* amorphous In-Zn oxide (In:Zn = 1:2), Zn atom (bonded to 5 O at 1.95 to 2.30 Å), defect-free, quenched sample 2: r²SCAN (remark: such values missed their lab check; a learned potential made the glass) ⁶⁷Zn quadrupolar coupling constant C_Q 15.6 MHz, EFG tensor asymmetry 0.64
* WSi2 (I4/mmm), free-standing 0.45 nm thick (110) film, 2 atomic layers: PBEsol + non-self-consistent spin-orbit coupling on rescaled r2SCAN geometries DOS at EF 0.708 states/(eV atom)
* R-stacked 2L-WSe2 halfway along the sliding coordinate connecting the AbA BcB and AbA CaC states, under 8 GPa of vertical compressive stress, atomic planes lettered upward, capitals mark anions: DFT-LDA (remark: not checked against measurements) enthalpy relative to AbA BcB stacking 72.22 meV per unit cell, interlayer separation measured between the facing planes of atoms 2.711 Å
* aqueous conversion of [CoF5(H2O)]²⁻ (octahedral, singlet) to [CoF5(H2O)]²⁻ (octahedral, quintet): PBE0-D3(BJ)/SMD//B3LYP-D4 with no outer waters (remark: not checked against measurements; a species may have a lower form) standard-state Gibbs free energy change (25 °C) -54.1 kJ/mol
* gaseous AlEt2, name: diethylaluminium: CCSD(T)//ωB97X-D3(BJ) (remark: not checked against measurements) vertical IE 6.84 eV, E(neutral) − E(anion) with both at the neutral equilibrium geometry 0.79 eV, adiabatic electron affinity (EA_a) 1.08 eV, vertical photodetachment energy of the anion 1.28 eV
* SiH3OC(CH3)(CHC(CH3)(O))* → SiH2OC(CH3)(CHC(CH3)(O))* + H* on Rh(211): rev-vdW-DF2 (remark: not checked against measurements; a lower, chelated state may have been missed) reaction energy with each species adsorbed separately -1.91 eV
* protonolysis reaction SiH2Cl2(g) + HN(CH3)2(g) → SiH2ClN(CH3)2(g) + HCl(g): ωB97M-V//ωB97X-D3(BJ) transmission coefficient κ (Eckart tunneling, highest TS, 100 °C) 1, transmission coefficient κ (Eckart tunneling, highest TS, 200 °C) 1, transmission coefficient κ (Eckart tunneling, highest TS, 300 °C) 1, transmission coefficient κ (Eckart tunneling, highest TS, 400 °C) 1
* t-phase (P42/nmc) Hf0.5Zr0.5O2 with La and Al dopants on 6.25% and 6.25% of the cation sites and compensating vacancies on 3.12% of the O sublattice, fully relaxed, single Hf14Zr14La2Al2O62 SQS: r²SCAN (remark: the same calculation in r2SCAN+rVV10 missed its lab check; the tetragonal cell is distorted, and is tetragonal only on average) mean strain-clamped static permittivity, electronic plus ionic 30.4, smallest eigenvalue of the static εr tensor at zero strain change 25.3, second-largest principal static permittivity at constant strain 31.9, maximum principal static dielectric constant, strain-clamped 34.0
* LiIrIn2 (Fm-3m): r²SCAN a 6.480 Å [measured: a = 6.464 Å (diffraction)]
* diamond cubic Si (Fd-3m), interstitial Ge, net spin 0 μB at charge +2 and 1 μB at charge +1: r²SCAN (remark: one charge is never the lowest (negative U); from an extrapolated curve; such barriers missed their lab check, and real ones can be far lower) electron capture barrier Eb (classical, CCD, initial charge state q = +2) 0.07 eV, activation barrier for capture of an electron at charge +2, Marcus model 0.02 eV, hole capture barrier from Marcus theory (initial charge state +1) 0.28 eV
* shorted capacitor of (0001)-oriented wurtzite-type AlN with (001)-oriented, SrO-terminated SrIrO3 electrodes, 8 cation planes thick, cubic perovskite SrIrO3 strained to fit the film, abrupt single-domain model, at the interface that the polarization points toward: r2SCAN+rVV10 (remark: not checked against measurements; an electrode reconstructed) film–electrode spacing, measured from the outermost cations to the first electrode plane 2.64 Å, vertical buckling in the electrode's terminating layer at the interface 2.12 Å, total Bader charge in the interface-side half of the electrode slab -6.13 e/nm², average net charge on the film's outermost nitrogen atoms from Bader analysis -2.39 e, greatest out-of-plane protrusion of the film's N atoms past its interfacial cation layer -0.34 Å
* surface step CH3OH* + O* → CH3O* + OH* on the (111) face of molybdenum: RPBE//rev-vdW-DF2 (remark: not checked against measurements) reaction energy with each species adsorbed separately -0.53 eV
* the gas-phase reaction BH2(NEtMe) → BH3 + MeN=CHMe: ωB97M-V//PBE0-D3(BJ) (remark: not checked against measurements; the saddle lies below the separated products) ΔH‡_298K for a single step 206.4 kJ/mol, Gibbs free energy of activation at 298 K and 1 bar (one step) 207 kJ/mol, Gibbs free energy of activation at 500 K and 1 bar (one step) 207 kJ/mol, Gibbs free energy of activation at 700 K and 1 bar (one step) 206 kJ/mol
* gaseous tricarbonyl(methylcyclopentadienyl)manganese (Mn(MeCp)(CO)3), Mn atom (bonded to 8 C), isolated molecule: r2SCAN+rVV10 minimum bond distance r_min(Mn–C) 1.77 Å, longest Mn–C bond 2.16 Å
* Al(CH3CH(CH2)CH3)2(Me-amd)* → Al(CH3CH(CH2)CH3)(Me-amd)* + CH3CH(CH2)CH3* on the Al/Sc-terminated Al3Sc(111) surface, Me-amd: N,N'-dimethylacetamidinate: harmonic transition-state theory on RPBE//rev-vdW-DF2 (remark: the reactant is unbound in this method, so this means little) log10 of the rate constant of the forward reaction in s⁻¹ at 200 °C 2.3, log10 of the rate constant of the forward reaction in s⁻¹ at 300 °C 4.0, log10 of the rate constant of the forward reaction in s⁻¹ at 400 °C 5.3
* ZnF2(110) surface, top Zn atom (originally bonded to 5 F) carrying 1 CO, 1.65 nm^2 surface supercell: r2SCAN+rVV10 net Bader charge on the Zn atom 1.49 e, Q_Bader(ligands, total) 0.09 e, Δz of the Zn atom (positive outward) 0.12 Å, length of the shortest bond between Zn and a surface atom 2.01 Å, number of bonds still linking the Zn atom to the surface 5
* Al2La (Fd-3m), La vacancy: LAK + defect scattering theory (remark: not checked against measurements) residual resistivity increase per at.% of defects, dilute limit 35.6 μΩ cm per at.%
* surface step AlH2(N(CH3)3)* → AlH(N(CH3)3)* + H* on the Al-terminated Al3Ta(110) surface: rev-vdW-DF2 (remark: this method missed its lab check; the saddle is mainly another motion than the bond's breaking; the top lies below the separated reactants or products) activation energy (Ea) relative to the adsorbed reactant state 0.46 eV
* amorphous silicon oxycarbide with 9% C and no H (modelled as Si42C10O64), one CH4 molecule: transition-state theory on rev-vdW-DF2 on r2SCAN+rVV10 geometries (remark: not checked against measurements; the glass is a bond-switching model; uncertain by an order of magnitude or more; a real film may be far more permeable) decadic logarithm of the gas permeability coefficient in mol/(m s Pa), low-concentration limit, 200 °C, median of 5 model cells -31.1, decadic logarithm of the gas permeability coefficient in mol/(m s Pa), low-concentration limit, 400 °C, median of 5 model cells -26.4, decadic logarithm of the gas permeability coefficient in mol/(m s Pa), low-concentration limit, 900 °C, median of 5 model cells -21.5
* MgO (Fm-3m), Rh on Mg's site, charge +1, no free-carrier scattering, 1e20 defects/cm³, 300 K, relaxation-time approximation: HSE06 (partly with r2SCAN force constants) + T-matrix and Boltzmann transport (remark: the same calculation in r2SCAN missed its lab check on dopants that give free carriers; the defect's scattering is probably a little low) 50% accumulation frequency of the lattice thermal conductivity 6.1 THz, phonon mean free path (MFP) at which cumulative κ reaches 50% of the total 26 nm
* gas-phase dissociative ionization e⁻ + Mo(NtBu)Cl → Mo(NtBu)⁺ + Cl + 2 e⁻: ωB97M-V//ωB97X-D3(BJ) (remark: not checked against measurements) minimum energy thermochemically required for the reaction at 0 K 10.99 eV
* a single Al adatom at a B step (with a triangular microfacet), with Si in every second site of its edge, of Al(111): transition-state theory on PBEsol with r2SCAN+rVV10's prefactor (remark: the same calculation in r2SCAN+rVV10 missed its lab check on barriers; the added element's arrangement is assumed) step-edge diffusion hop rate per path along the lower side of the step at 25 °C 1.1e+06 s⁻¹, step-edge diffusion hop rate per path along the lower side of the step at 100 °C 2.3e+07 s⁻¹, step-edge diffusion hop rate per path along the lower side of the step at 250 °C 7.2e+08 s⁻¹, step-edge diffusion hop rate per path along the lower side of the step at 400 °C 4.9e+09 s⁻¹
* gaseous NbFCl4⁺, doublet, cation of: tetrachlorofluoroniobium: ωB97X-D3(BJ) internuclear separation R(Nb–F) 1.812 Å, length of the shortest bond between central Nb and ligand Cl 2.185 Å, maximum Nb–Cl distance (central atom to ligand) 2.402 Å, θ_min(Cl–Nb–Cl) 64 degrees, largest angle subtended at Nb by two Cl atoms 125 degrees, Cl-Nb-F bond angle (min.) 85 degrees
* monoclinic HfO2 (P21/c), Li on Hf's site, charge -2, spin 1/2, about C1 symmetry, nucleus: O with 2 Hf at 2.14 to 2.21 Å and 1 Li at 2.18 Å, with the most spin: HSE (remark: this charge is never the stable one) oxygen-17 hyperfine interaction tensor eigenvalue closest to zero 87.6 MHz, ¹⁷O HFC principal value Aii (second largest in magnitude) 88.3 MHz, largest-magnitude principal value of the ¹⁷O hyperfine tensor -301 MHz, core-polarisation term of the isotropic ¹⁷O HFCC 110 MHz